Simulation summary

At the HSE06 hybrid DFT level, a neutral chlorine-site vacancy (4-fold site) in KNa2SbCl6 (R3) (30-site supercell) shows a computed HOMO-LUMO gap of 1.859 eV, a total spin magnetic moment of the cell of 1 Bohr magnetons and a highest spin moment of any atom of 0.392 Bohr magnetons.
At the TM level, a calcium substitutional on tantalum in C15 TaV2 (1 out of 8) shows a near-Fermi-level density of states (DOS, window half-width ≈ 0.4 eV) of 1.385 states/eV per atom.
At the r2SCAN meta-GGA level, a tin substitutional on indium in InAl2NP2 (Imm2) (1 out of 5) shows an a of 3.806 angstrom, a b-axis lattice constant of 11.04 angstrom, a lattice constant c of 5.258 angstrom, a mean dopant–neighbour distance over the 4 closest atoms of 2.455 angstrom and an atomic volume change ΔΩ/Ω_0 of 0.664 %.
According to rVV10, an arsenic substitutional on sulfur (site 4 of 5) in ordered W0.75Mo0.25S1.25Te0.75 (Pm) (1 out of 10) has an energy of substitution of 2.0 eV.
At the r2SCAN meta-GGA level, a nitrogen substitutional on oxygen (next to 1 Ir) in La2IrO5 (I-4) (1 out of 20) shows a near-Fermi-level density of states (DOS, window half-width ≈ 0.4 eV) of 0.203 states/eV per atom, a spin polarization P close to the Fermi level of -1.74 %, a total spin magnetic moment of the cell of 1 Bohr magnetons and a highest spin moment of any atom of 1.162 Bohr magnetons.
At the r2SCAN meta-GGA level, the (010) surface plane of Hg3SeTe2 (Imm2) (d_slab = 13.6 Å) shows an average nearest-neighbor distance of 2.719 angstrom, a slab thickness d between the centres of the outermost atoms of 11.83 angstrom and a separation of the closest pair of atoms of 2.615 angstrom.
According to WC, the (110) surface of LiGaO2 (I-42d) (9.5 Å film) (remark: doubtful: it includes the strain energy of another functional's geometry) has a surface formation energy of 1.4 J m-2.
According to DFT-LDA, the (001) surface plane of monoclinic CsSnCl3 (d_slab = 23.0 Å) has an ionization potential of 6.1 eV. In the lab, CsSnCl3 (Pm-3m) shows an ionisation energy of 6.44 eV (film, UPS aligned with DFT DOS).
At the r2SCAN meta-GGA level, a sulfur substitutional on chlorine (3-fold site) in K4W2OCl10 (Fmmm) (1 out of 20) shows an a of 10.20 angstrom, a b-axis lattice constant of 9.802 angstrom, a lattice constant c of 17.78 angstrom, an average distance from the dopant site to its nearest neighbor of 2.151 angstrom and an atomic volume change ΔΩ/Ω_0 of 0.542 %.
At the HSE06 hybrid DFT level, the (010) surface plane of La2WN4 (Fddd) (d_slab = 10.6 Å) shows an ionization potential of 4.7 eV.
At the DFT (PBEsol) level, BaCoP2O7 (P-1) shows a highest spin moment of any atom of 2.508 Bohr magnetons.
According to HSE06 hybrid DFT, a tellurium substitutional on silicon in Mg2SiO4 (P-3m1) (1 out of 6) has an a of 6.039 angstrom, a lattice constant c of 4.875 angstrom, a mean dopant–neighbour distance over the 4 closest atoms of 1.980 angstrom and an atomic volume change ΔΩ/Ω_0 of 3.837 %.
According to r2SCAN meta-GGA, a bismuth substitutional on tungsten in α-WO3 (P4/nmm) (Bi doping level: 25%) (remark: doubtful) has a lattice constant c of 3.930 angstrom and an atomic volume change ΔΩ/Ω_0 of 4.665 %.
According to HSE06 hybrid DFT, the (010) surface plane of Sn2Te5 (C2/m) (d_slab = 4.3 Å) has an ionization potential of 5.3 eV.
According to r2SCAN+SOC, the (11-20) surface of PtPdAgB (R3m) (9.2 Å film) (remark: doubtful: it includes the strain energy of another functional's geometry) has a surface formation energy of 1.4 J m-2.
At the r2SCAN+rVV10 level, an indium substitutional on nickel in fluorite-type NiSi2 (1 out of 16) (remark: doubtful) shows a near-Fermi-level density of states (DOS, window half-width ≈ 0.4 eV) of 0.319 states/eV per atom.
According to v2-sregTM, Si substituting for Rh in Rh (Fm-3m) (1 in 27) has a near-Fermi-level density of states (DOS, window half-width ≈ 0.4 eV) of 1.317 states/eV per atom.
According to r2SCAN+rVV10, the (110) surface plane of BeCdO2 (I-42d) (d_slab = 4.9 Å) has an E_vac − E_CBM of 3.6 eV.
According to r2SCAN meta-GGA, the (010) surface plane of LaY2Ni4Zn2 (C2/m) (d_slab = 6.2 Å) has a near-Fermi-level density of states (DOS, window half-width ≈ 0.2 eV) of 0.676 states/eV per atom.
At the HSE06 hybrid DFT level, the (001) surface plane of ordered Sr0.8Ca0.2O (I4/m) (d_slab = 10.1 Å) shows a surface formation energy of 0.6 J m-2.
According to HSE06 hybrid DFT, RuCo4Ag3 (P1) has a near-Fermi-level density of states (DOS, window half-width ≈ 0.4 eV) of 0.360 states/eV per atom, a spin polarization P close to the Fermi level of -15.84 % and a highest spin moment of any atom of 2.133 Bohr magnetons.
At the r2SCAN+D4 level, the neutral sodium self-interstitial in ordered Rb1.5Na0.5BeF4 (P-3m1) (28-atom supercell, referenced to the pure elements) shows an E_form of 2.8 eV.
At the r2SCAN meta-GGA level, Hf2NbGe2 (P4/mbm) shows a near-Fermi-level density of states (DOS, window half-width ≈ 0.4 eV) of 0.442 states/eV per atom.
According to r2SCAN meta-GGA, a platinum substitutional on copper in Bi2CuO4 (P4/ncc) (1 out of 4) (remark: not the ground state) has an a of 8.559 angstrom, a lattice constant c of 5.859 angstrom, a mean dopant–neighbour distance over the 4 closest atoms of 2.014 angstrom and an atomic volume change ΔΩ/Ω_0 of 1.646 %.
According to r2SCAN meta-GGA, LaCN2F (P21/m) has a computed E_g of 3.4 eV.
At the DFT (PBEsol) level, a neutral S vacancy in Ga3S4 (I41/amd) (28-atom cell) shows a near-Fermi-level density of states (DOS, window half-width ≈ 0.4 eV) of 0.219 states/eV per atom.
According to SevenNet-0 (machine-learned potential), La4Sn3PbO4 (I4mm) has an isotropic aggregate V_S of 1.493 km/s and a θ_D^el of 173.7 K.
At the DFT (PBEsol) level, a neutral Hf-on-Mn antisite in HfNbMnCo (F-43m) (32-atom cell) shows a near-Fermi-level density of states (DOS, window half-width ≈ 0.4 eV) of 0.811 states/eV per atom, a spin polarization P close to the Fermi level of 15.55 %, a total spin magnetic moment of the cell of 6.633 Bohr magnetons and a highest spin moment of any atom of 0.859 Bohr magnetons.
According to vdW-DF3-opt2, the (100) surface plane of La3Ni2N3P2 (I4/mmm) (d_slab = 5.7 Å) has an electron work function of 3.0 eV.
According to PET-OMat-S (machine-learned potential), CdZnO2 (Cmc21) has an atomic volume of 14 Å3/atom.
At the DFT-LDA level, Pb substituting for In (site 2 of 4) in In7P5As2 (I-4m2) (1 in 14) (remark: doubtful: it includes the strain energy of another functional's geometry) shows an energy of substitution of 1.3 eV.
According to DFT (PBEsol), TiWNi2Si2 (P21/m) has a lowest q = 0 optical phonon frequency ν_opt (minus sign if imaginary) of 106.4 cm⁻¹.